DFT results

## Co9Mn5 (P3m1)
PBE results
remark: doubtful
volume: 10.6 Å³ per atom

## Li2O4RhSc (P-3m1)
r2SCAN results
volume: 12.3 Å³ per atom

## 4H-SiC (P63mc), started as P63mc (form 1)
non-SCC DFTB (tight binding) results
volume: 10.5 Å³ per atom
observed: SiC (R3m): volume = 10.35 Å³/atom (diffraction)

## ordered Ta0.4Nb0.6As (C2/m), at 6 gigapascals
r2SCAN results
volume: 18.0 Å³ per atom

## C5Ta4 (I4/m), biaxially strained by -1% in the (001) plane
SevenNet-l3i5 (machine-learned potential) results
volume: 12.0 Å³ per atom

## ordered InP0.5Sb0.5 (P3m1)
LDA results
volume: 28.9 Å³ per atom

## ordered InP0.5As0.5 (Pmn21)
PBEsol results
volume: 26.8 Å³ per atom

## Cs2Fe2O13Ta4 (C2/m)
PBE+U results
volume: 15.3 Å³ per atom

## WMoO6 (P4/mmm)
PBEsol results
volume: 13.7 Å³ per atom

## CNZr2 (P4/mmm)
PBE results
volume: 12.7 Å³ per atom

## selenium (Se) (P3121), biaxially strained by -2% in the (0001) plane
vdW-DF2 results
volume: 30.1 Å³ per atom
observed: unstrained Se (P3121): volume = 26.10 Å³/atom (diffraction)

## Cr3MoO12 (P4mm)
PBEsol results
volume: 13.8 Å³ per atom

## HfGeSi2O8 (Immm)
PBEsol results
volume: 9.4 Å³ per atom

## O6Si2Sn (C2)
PBEsol results
volume: 14.1 Å³ per atom

## In3AlP2As2 (Cm), +4.5% biaxial strain in the (100) plane
PBEsol results
volume: 26.9 Å³ per atom

## Co3Ni2Si10 (R-3m), biaxially strained by -3% in the (11-20) plane
PET-OMat-S (machine-learned potential) results
volume: 12.5 Å³ per atom

## ordered AlSb0.5As0.5 (Pmn21)
MACE-MPA-0 (machine-learned potential) results
volume: 26.3 Å³ per atom

## Cu3TaTi2 (P3m1)
PBEsol results
volume: 14.4 Å³ per atom

## ordered Sn1.5Ge1.5As4 (R3)
PBE+D3 results
volume: 26.3 Å³ per atom

## ordered In0.5Ga0.5Se (P-3m1)
PBE+D3(BJ) results
volume: 26.9 Å³ per atom

## aluminum monoxide (AlO) (F-43m)
LDA results
volume: 11.0 Å³ per atom

## GeSi2O6 (C2), +0.5% biaxial strain in the (001) plane
CHGNet 0.3.0+D3(BJ) (machine-learned potential) results
volume: 13.2 Å³ per atom

## In4Te2SeS (P3m1), P3m1 order with 0% unlike pairs
PBE+D3(BJ) results
volume: 31.2 Å³ per atom

## 1T-tantalum diselenide (P-3m1)
PBE+D3(BJ) results
volume: 21.0 Å³ per atom
observed: TaSe2 (P63/mmc): volume = 21.75 Å³/atom (diffraction)